Simulation summary

Calculations on 1T-HfTe2 (P-3m1) with r2SCAN+rVV10 yield a mean linear thermal expansion (100 K) of 12.7 ppm/K, a mean linear thermal expansion (200 K) of 14.2 ppm/K, a mean linear thermal expansion (300 K) of 14.4 ppm/K, a mean linear thermal expansion (400 K) of 14.4 ppm/K, a mean linear thermal expansion (500 K) of 14.4 ppm/K and a mean linear thermal expansion (700 K) of 14.2 ppm/K.

Calculations on AlB2-type manganese diboride (P6/mmm) with DFT-r2SCAN yield a mean linear thermal expansion (100 K) of 3.3 ppm/K, a mean linear thermal expansion (200 K) of 6.4 ppm/K, a mean linear thermal expansion (300 K) of 8.2 ppm/K, a mean linear thermal expansion (400 K) of 9.3 ppm/K, a mean linear thermal expansion (500 K) of 10.0 ppm/K and a mean linear thermal expansion (700 K) of 10.7 ppm/K. As measured, it has a linear thermal expansion coefficient of 14.6 10⁻⁶/K (along c, 300 K, high-temperature X-ray powder diffraction).

With r2SCAN+rVV10, we obtain for WSeS (tungsten sulfoselenide) (P-3m1) a mean linear thermal expansion (100 K) of 4.7 ppm/K, a mean linear thermal expansion (200 K) of 6.6 ppm/K, a mean linear thermal expansion (300 K) of 7.2 ppm/K, a mean linear thermal expansion (400 K) of 7.5 ppm/K, a mean linear thermal expansion (500 K) of 7.6 ppm/K and a mean linear thermal expansion (700 K) of 7.8 ppm/K.

With DFT-r2SCAN, we obtain for Hf2Ge (I4/mcm) a mean linear thermal expansion (100 K) of 5.5 ppm/K, a mean linear thermal expansion (200 K) of 7.2 ppm/K, a mean linear thermal expansion (300 K) of 7.6 ppm/K, a mean linear thermal expansion (400 K) of 7.8 ppm/K, a mean linear thermal expansion (500 K) of 7.9 ppm/K and a mean linear thermal expansion (700 K) of 8.0 ppm/K.